Computed values

Task: estimate the PBE+D3(BJ) result for Ga2B2N3Sb [Pmm2, no. 25].
Answer: mass per unit volume 5.511 g/cm3, nearest-neighbor distance averaged over all atoms 1.800 Å, lattice parameter a 2.753 Å, lattice parameter b 2.992 Å, lattice parameter c 11.88 Å and average of the 2 shortest interatomic distances from the Sb site 2.420 Å

Q: What does PBEsol give for K2TaNbO6 [P4/mmm] (+4.5% shear strain between [110] and [001]) (remark: doubtful)?
A: The m_e* is 0.40 m_0.

Task: estimate the PBE result for Ni2In-type MnCoGe ((0001) biaxial strain, ε = +2.4%).
Answer: V/N 13 A^3/atom

Task: estimate the PET-OMAD-S (machine-learned potential) result for wurtzite boron nitride ((10-10) biaxial strain, ε = -3%).
Answer: lowest optical phonon frequency at Γ (imaginary shown as negative) 438.3 cm^-1

Q: What does r²SCAN give for a 2D form of WSeTe?
A: The lowest optical phonon frequency at Γ (imaginary shown as negative) is 83.65 cm^-1.

Q: What does PBE give for InGa2N3 [Cm] (+1% biaxial strain in the (100) plane)?
A: The longest Ga–neighbour distance in the first coordination sphere is 2.054 Å and the strain perpendicular to the (100) plane is -0.492 %.

Task: estimate the GW (G0W0@LDA) result for GaAl2N3 [P3m1, no. 156].
Answer: computed minimum direct band gap 4.444 eV
Experiment gives GaAl2N3 (alloy, P63mc) a band gap of 4.87 eV (film, optical transmittance and reflectance).

Task: estimate the LDA result for Ni3Ag3Sn2 [R3m, no. 160].
Answer: V/N 15 A^3/atom

Task: estimate the rigid-ion Morse (force field) result for Ba3Zr2O7 [I4/mmm].
Answer: polycrystalline shear modulus in the Voigt-Reuss-Hill approximation 66.70 GPa, isotropic Young's modulus in the Voigt–Reuss–Hill (VRH) scheme 171.1 GPa, C11 304.9 GPa, C12 63.16 GPa, C13 55.36 GPa and C33 232.2 GPa

Q: What does GFN1-xTB (tight binding) give for Ga4AsN3 [P-43m]?
A: The bulk modulus B_0 is 84 GPa.

Q: What does PBE+D3(BJ) give for VPtSSe3 [P3m1, no. 156]?
A: The ΔE_f is -0.5 eV/atom.

Q: What does r²SCAN give for InLuO3 [R32, no. 155] (same cell size and shape as GaLuO3)?
A: The computed bandgap is 3.3 eV.

Q: What does rSCAN give for purple plague (AuAl2) [Fm-3m]?
A: The DOS within ~0.2 eV of E_F is 0.289 states/eV per atom and the ⟨v_F⟩ is 11.38 10⁵ m/s.

Q: What does RPBE give for FeNiSi2O6 [R-3, no. 148]?
A: The magnetization M is 0.6 μB per atom.

Q: What does MACE-MPA-0 (machine-learned potential) give for AuAgZn2 [P4/mmm]?
A: The bulk modulus B_0 is 95 GPa.

Q: What does Tersoff (force field) give for wurtzite SiGe [P63mc] (+1.2% biaxial strain in the (11-20) plane)?
A: The total energy per atom referenced to zero strain is 3.496 meV per atom and the average in-plane normal stress (+ tensile, − compressive) is 2.154 GPa.